LaPd2BiSb [P4/nmm] by DFT-r2SCAN -> modulus of elasticity in shear 19 GPa, Young's modulus 53 GPa
SrCdPb [Pnma] by DFT-r2SCAN -> net magnetic moment μ 0.00 μ_B/atom
CaPt2Si [R-3m, no. 166] by DFT-r2SCAN -> V/N 19.7 Å3/atom
Sc6FeSb2 [P-62m, no. 189] by DFT-PBE -> enthalpy of formation -0.58 eV atom⁻¹
Fe2Cr2O5F3 [Amm2, no. 38], double counting: following, kelvin: 600 by PBEsol+DMFT at 600 K -> proportion of states on the magnetic ions at that gap's poorer edge 0.0 %
Na2MgGeS4 [I-4, no. 82] by DFT-r2SCAN -> net magnetic moment μ 0.00 μ_B/atom
Th4Ni4Si7 [Cmcm] by DFT-r2SCAN -> net magnetic moment μ 0.00 μ_B/atom
demicheleite-(I) (bismuth sulfoiodide) [Pnma, no. 62] by r2SCAN+rVV10 -> enthalpy of formation -0.48 eV atom⁻¹; vs measured: formation enthalpy = -116.3 kJ/mol (powder, 298 K, decomposition pressure measurements)
quadruple perovskite CaCu3Mn4O12 by DFT-r2SCAN -> density 5.76 g/cm^3, cohesive energy E_c 4.85 eV atom⁻¹
Mg5Tl [Cm, no. 8] by DFT-r2SCAN -> N(E_F) 0.37 per eV per atom
Ba2CoNbO6 [Fm-3m, no. 225], non-spin-polarized by r2SCAN+U -> V/N 12.6 Å3/atom
LaTiAsO [P4/nmm] by DFT-r2SCAN -> density 5.87 g/cm^3, cohesive energy E_c 5.83 eV atom⁻¹, N(E_F) 0.538 per eV per atom